DFT results

When CaSnN2 (R-3m) is measured, the band gap is 2.3 eV (UV-vis diffuse reflectance). According to HSE06 hybrid DFT, CaSnN2 (space group #166) has a computed band gap of 2.77 eV.
According to HSE06 hybrid DFT, KLaHfO4 (space group #129) has a computed band gap of 4.84 eV.